{"compound": "rhombohedral In2Ga2As3F3", "space_group": "R3", "method": "DFT-LDA", "calculated bandgap [eV]": 0.00}
{"compound": "tetragonal Cu2CdSiSe4", "space_group": "I-4", "system": "+2.4% (001) biaxial strain, out-of-plane dimension fixed", "method": "RPBE", "electron effective mass [m0]": 0.09}
{"compound": "Cs2AgInCl6 double perovskite", "space_group": "Fm-3m", "system": "at 1 GPa", "method": "DFT (PBE)", "a-axis lattice constant [Å]": 10.53, "calculated density [g/cc]": 3.993, "mean nearest-neighbor separation [Å]": 2.802, "minimum first-shell coordination distance d_min of Cl [Å]": 2.552, "first-shell Cl bond distance (max.) [Å]": 2.711, "relative volume variation [%]": -3.539, "observed": "Cs2AgInCl6 (cubic double perovskite (elpasolite), Fm-3m) at ambient pressure: a = 10.481 Å (powder XRD)"}
{"compound": "tetragonal bismuth", "space_group": "P4/nmm", "method": "DFT (PBE)", "cell volume per atom [Å³/atom]": 35.2, "observed": "Bi (R-3m): volume = 35.38 Å³/atom (diffraction)"}
{"compound": "orthorhombic Mg3CdSe2Te2", "space_group": "Pmmm", "method": "MS2", "cell volume per atom [Å³/atom]": 23.7}
{"compound": "rhombohedral KO3Br", "space_group": "R3m", "system": "[0001], [11-20] shear strain component = +1.5%", "method": "GW (G₀W₀@PBE)", "remark": "doubtful: the step to a band edge, which was taken from another method's bands, may not hold here", "calculated min. direct gap [eV]": 6.105}
{"compound": "KLi2BN2", "space_group": "I4/mmm", "system": "+1.5% biaxial strain in the (110) plane, other dimensions held", "method": "HSE06@PBE", "calculated min. direct gap [eV]": 5.165}
{"compound": "orthorhombic SnSiO4", "space_group": "Cmmm", "system": "-1.6% strain applied along the [100] axis", "method": "DFT (PBEsol)", "first-shell Si bond distance (max.) [Å]": 1.877, "average lateral strain [%]": 0.367}
{"compound": "InGaAl2O6", "space_group": "R3", "system": "+1% biaxial strain in the (0001) plane, other dimensions held", "method": "DFT (PBE)", "total energy per atom referenced to zero strain [meV per atom]": 2.882, "direction-averaged in-plane stress σip (positive for tension) [GPa]": 4.963}
{"compound": "rhombohedral Hf2RuNb2N5", "space_group": "R3m", "system": "using the Hf2ZrNb2N5 cell parameters", "method": "DFT (PBEsol)", "mean nearest-neighbor separation [Å]": 2.180, "average nearest-neighbor distance at the 6-coordinate Ru site [Å]": 2.171}
{"compound": "hexagonal niobium mononitride", "space_group": "P63mc", "method": "DFT (PBEsol)", "formation energy per atom [eV per atom]": -0.92, "observed": "NbN (phase not stated): formation enthalpy = -236.4 kJ/mol, or -1.225 eV/atom (298.15 K)"}
{"compound": "trigonal PdPtTe2", "space_group": "P-3m1", "method": "DFT (PBEsol)", "density of states N(E) averaged over approximately EF ± 0.2 eV [states/eV per atom]": 0.515, "Fermi-surface average of vF [10⁵ m/s]": 5.807, "G_VRH [GPa]": 22.53, "VRH-averaged elastic modulus E [GPa]": 63.77, "C11 [GPa]": 160.1, "C12 [GPa]": 121.2}